- monoclinic Ge₂Sb₂Se₂Te₃ [Cm], +1.5% biaxial strain in the (100) plane: PBEsol strain energy E_s 3.925 meV/atom, mean in-plane normal stress in the tension-positive convention 1.546 GPa
- rock-salt TiN [Fm-3m], +1.5% uniaxial strain along [001]: LDA volume 9.2 A^3/atom [expt.: unstrained TiN (Fm-3m): volume = 9.49 Å³/atom (diffraction)]
- monoclinic InLiO [C2/m]: r2SCAN E_f -1.17 eV atom⁻¹
- trigonal SnZr₃SSe₇ [P3m1]: GFN1-xTB (tight binding) (remark: doubtful: it relaxed to a cell whose proportions differ from the given one's by over 8%; without LO-TO splitting) top zone-centre optical mode 264 cm-1
- orthorhombic BaSrF₂Cl₂ [Imma]: PBE volume 22.4 A^3/atom
- InAlO3 [R3m]: PBEsol m_e* 0.25 m₀
- Ga8Se5S3 [P3m1]: PBE+D3(BJ) m_e* 0.15 m₀
- monoclinic Ag₂In₂Sn [Cm]: LDA E_f 0.06 eV atom⁻¹